Computed values

orthorhombic NbHf$_{3}$N$_{4}$ (Pmmm) | MACE-MPA-0 (machine-learned potential) | average volume per atom: 11.6 Å3/atom
wurtzite-derived Mg$_{2}$PN$_{3}$, +1% uniaxial deformation along [001] | SCAN+rVV10 | average volume per atom: 10.7 Å3/atom [expt.: unstrained Mg2PN3 (Cmc21): volume 10.87 Å³/atom (diffraction)]